When Pt2Sb3 (P63/mmc) is calculated with GGA-PBEsol, the cell volume per atom is 22.2 Å³ per atom.
We ran GGA-PBEsol on YAgSn (P-62m) and found that its cell volume per atom is 22.7 Å³ per atom.
When SnMoSe4 (P-6m2) is calculated with LDA, the cell volume per atom is 22.2 Å³ per atom.
When AuCu5I6 (P3m1) (-2% biaxial strain in the (11-20) plane) is calculated with GFN1-xTB (tight binding), the cell volume per atom is 30.1 Å³ per atom.
When InHg3O2 (Pmma) is calculated with GGA-PBE, the cell volume per atom is 23.3 Å³ per atom.
We ran PET-OMat-S (machine-learned potential) on rutile HfO2 (+3% biaxial strain in the (001) plane) and found that its cell volume per atom is 13.3 Å³ per atom. In the lab, unstrained HfO2 (P21/c) shows a volume of 11.53 Å³/atom (diffraction).
When LaMn2Ge2 (I4/mmm) is calculated with PET-OMat-S (machine-learned potential), the cell volume per atom is 18.3 Å³ per atom.
We ran MACE-MPA-0 (machine-learned potential) on TaNb3C4 (Cmmm) (-2% biaxial strain in the (001) plane) and found that its cell volume per atom is 11.1 Å³ per atom.
When GeSi3 (Fmm2) (-0.5% uniaxial strain along [001]) is calculated with GFN1-xTB (tight binding), the cell volume per atom is 23.7 Å³ per atom.
We ran rev-vdW-DF2 on InGaPI (P4mm) and found that its cell volume per atom is 27.1 Å³ per atom.
When CrFeAs (P-62m) is calculated with GGA-PBE (remark: not the ground state), the cell volume per atom is 13.0 Å³ per atom.
We ran GGA-PBEsol on Ba2NbTiO6 (P4/mmm) and found that its cell volume per atom is 13.2 Å³ per atom.
We ran PBE+D3(BJ) on Ge3C (P3m1) and found that its cell volume per atom is 17.5 Å³ per atom.
We ran SevenNet-0 (machine-learned potential) on L10 NiFe (P4/mmm) and found that its cell volume per atom is 11.3 Å³ per atom. Experimentally, it has a volume of 11.49 Å³/atom (diffraction).
We ran r²SCAN on InBN2 (Cm) (+1% uniaxial strain along [010]) and found that its cell volume per atom is 11.4 Å³ per atom.
When TeMoO6 (P4/mmm) (at 7.5 GPa) is calculated with r²SCAN, the cell volume per atom is 13.0 Å³ per atom.
We ran r²SCAN on BP (P-6m2) and found that its cell volume per atom is 10.4 Å³ per atom. Measurements on BP (F-43m) find a volume of 11.68 Å³/atom (diffraction).
We ran GGA-PBE on AgCuO4 (Amm2) (at 5 GPa) and found that its cell volume per atom is 10.3 Å³ per atom.
We ran GGA-PBEsol on L12 FeNi3 (Pm-3m) (+1% biaxial strain in the (001) plane) and found that its cell volume per atom is 10.7 Å³ per atom. When unstrained FeNi3 (Pm-3m) is measured, the volume is 11.14 Å³/atom (diffraction).
When Pd is calculated with CHGNet 0.3.0 (machine-learned potential), the cell volume per atom is 15.4 Å³ per atom. As measured, it has a volume of 14.71 Å³/atom (diffraction).
When LaNdH6 (R-3m) (-0.75% biaxial strain in the (0001) plane) is calculated with PET-OMat-S (machine-learned potential), the cell volume per atom is 10.3 Å³ per atom.
When ScInN2 (I41/amd) (at 10 GPa) is calculated with GGA-PBEsol, the cell volume per atom is 11.4 Å³ per atom.
When MnS2 (Pa-3) (-2.25% uniaxial strain along [111]) is calculated with GGA-PBEsol, the cell volume per atom is 13.3 Å³ per atom.
When HfZr3Se8 (P-43m) is calculated with LDA, the cell volume per atom is 23.0 Å³ per atom.
When HfVO4 (P-421m) is calculated with MACE-MPA-0 (machine-learned potential), the cell volume per atom is 11.5 Å³ per atom.
When CuPb4Se4S4 (R3m) is calculated with GGA-PBE, the cell volume per atom is 27.6 Å³ per atom.
We ran GGA-PBE on wurtzite AlSb (+1% biaxial strain in the (10-10) plane) and found that its cell volume per atom is 30.7 Å³ per atom. Measurements on unstrained AlSb (F-43m) find a volume of 28.86 Å³/atom (diffraction).
When TaMoGeSi3 (Amm2) is calculated with r²SCAN, the cell volume per atom is 14.4 Å³ per atom.
When FeNi3ZnAl3 (P4mm) is calculated with LDA, the cell volume per atom is 11.2 Å³ per atom.
We ran GGA-PBE on PtCo4Al7 (Pmmm) and found that its cell volume per atom is 15.1 Å³ per atom.
We ran GGA-PBEsol on HfRhSn (P-62m) and found that its cell volume per atom is 18.5 Å³ per atom.
We ran PET-OMAD-S (machine-learned potential) on cubic perovskite RbSnI3 and found that its cell volume per atom is 45.6 Å³ per atom. In experiments on RbSnI3 (Pnma), the volume is 41.84 Å³/atom (diffraction).